Benchmark for ErCu(TeO3)2Br (P21/c)

Volume. Calculations give 16.78 Å³/atom with r2SCAN+U and 16.73 Å³/atom with r2SCAN. Measurements give 16.88 Å³/atom (293 K, diffraction).